{"formula": "trigonal CsLiAgF6", "sg": "No. 163", "xc": "r²SCAN", "remark": "doubtful: the average over energy may be far from the value at the Fermi level itself, and can even change the other way", "DOS within ~0.4 eV of EF [states/eV per atom]": 0.603}
{"formula": "ordered W0.5Mo0.5S1.5Te0.5", "case": "two-dimensional structure, ε_biax = +3.2% in plane", "xc": "PBEsol", "hole eff. mass (directional harmonic avg.) [m₀]": 2.043, "energy relative to the unstrained structure [meV/atom]": 27.50, "average in-plane stress σ2D (+ tensile, − compressive) [N/m]": 4.438}
{"formula": "α-MoO3", "case": "biaxial ε∥ = +1.6%, (100) plane", "xc": "HSE06+BSE", "lowest direct exciton binding energy [eV]": 1.321, "energy of the first bright exciton [eV]": 3.681, "index of refraction n at a wavelength of 589 nm accounting for electron-hole attraction": 2.458, "experiment": "unstrained MoO3 (Pnma): refractive index = 2.3"}
{"formula": "tetragonal Bi2O2Se", "sg": "No. 139", "case": "under uniaxial strain of -2.4% in the [100] direction", "xc": "HSE06", "volume [A^3/atom]": 18, "experiment": "unstrained Bi2O2Se (I4/mmm): volume = 18.49 Å³/atom (diffraction)"}
{"formula": "monoclinic ordered Al0.25In0.75Br3", "sg": "No. 5", "case": "biaxial ε∥ = +1.6%, (100) plane", "xc": "HSE06+D3", "volume [A^3/atom]": 32}
{"formula": "tetragonal V4Mo3Ir", "sg": "No. 123", "xc": "LDA", "reflectance at 589 nm [%]": 65.64, "n(589 nm)": 3.528, "Im(ñ) at 589 nm": 4.536, "n(193 nm)": 0.848, "Im(ñ) at 193 nm": 2.893}
{"formula": "tetragonal Co3Si2", "sg": "No. 123", "xc": "PBEsol+DMFT", "calculated bandgap [eV]": 0.0}
{"formula": "tetragonal TiW2Cu", "sg": "No. 99", "xc": "PBEsol", "lowest Γ-point phonon frequency excluding acoustic modes (imaginary reported as negative) [1/cm]": 137.9}
{"formula": "tetragonal ordered SnS0.4Se0.2Te0.4", "sg": "No. 107", "xc": "r²SCAN", "reflectance at 589 nm [%]": 56.64, "n(589 nm)": 4.111, "Im(ñ) at 589 nm": 3.435, "n(193 nm)": 1.134, "Im(ñ) at 193 nm": 1.969}
{"formula": "Pb2Sc2O5", "sg": "C2/m", "xc": "r²SCAN", "ΔHf [eV atom⁻¹]": -2.6}
{"formula": "BaSbAsO6", "sg": "P-31m", "xc": "LDA", "remark": "doubtful: it includes the strain energy of another functional's geometry", "ΔHf [eV atom⁻¹]": -2.0}
{"formula": "rhombohedral CdSn3S3Se", "sg": "No. 160", "xc": "r²SCAN", "remark": "doubtful: the gap is so narrow that the bands may be inverted", "hole eff. mass (directional harmonic avg.) [m₀]": 0.329}
{"formula": "monoclinic C12H12S4", "sg": "No. 14", "case": "pressure: 3 GPa", "xc": "r²SCAN+D3(BJ)", "longest S bond length in the first coordination shell [angstrom]": 1.760, "ΔV/V [%]": -12.36}
{"formula": "triclinic C8H7BrO2", "sg": "No. 2", "case": "pressure: 2 GPa", "xc": "r²SCAN+D3(BJ)", "conduction-band effective mass [m₀]": 5.44}
{"formula": "tetragonal LiNa2AgO2", "sg": "No. 139", "xc": "HSE06", "remark": "doubtful: it includes the strain energy of another functional's geometry", "ΔHf [eV atom⁻¹]": -1.1}
{"formula": "monoclinic FeS2I", "sg": "No. 12", "xc": "SOGGA", "remark": "doubtful: it includes the strain energy of another functional's geometry", "ΔHf [eV atom⁻¹]": -0.3}